Compound & Symmetry & Case & Functional & Remark & Result & experiment \\
\hline
gamma-H2Mg & - & initial structure: Pbcn & GGA-PBEsol & - & low-frequency dielectric constant 11.7 & - \\
YGaAl2N4 & Cm & on the lattice of InGaAl2N4 & GGA-PBEsol & - & calculated E_gap 2.32 eV & - \\
rock-salt ClLi & - & - & r²SCAN+D3(BJ) & doubtful & average nearest-neighbor distance ⟨d_NN⟩ 2.519 Å & - \\
NbVO5 & Cm & - & PBE+U & - & cell volume per atom 13.5 Å³/atom & - \\
ordered InTe0.25S0.75 & - & free-standing 2D crystal & GGA-PBE & doubtful & CBM depth below vacuum 3.83 eV & - \\
InS & No. 62 & - & r²SCAN & - & volumetric mass density 5.204 g/cm^3; average nearest-neighbor distance ⟨d_NN⟩ 2.574 Å; a 9.264 Å; b lattice parameter 3.806 Å; cell length c 5.317 Å; closest interatomic contact involving indium 2.574 Å & a = 10.642, b = 3.94, c = 4.442 Å (diffraction, on the paper's own axes); InS (Pnnm): density = 5.18 g/cm³ \\
O2PbSeZr & No. 123 & - & GGA-PBE & - & B_0 100 GPa & - \\
W2ReMoO8 & - & sheet, +1.5% biaxial strain in its plane & GGA-PBEsol & - & average nearest-neighbor distance ⟨d_NN⟩ 2.032 Å; thickness excluding van der Waals radii 2.406 Å; d_min(O–first shell) 2.026 Å; d_max from O to its first coordination shell 2.058 Å & - \\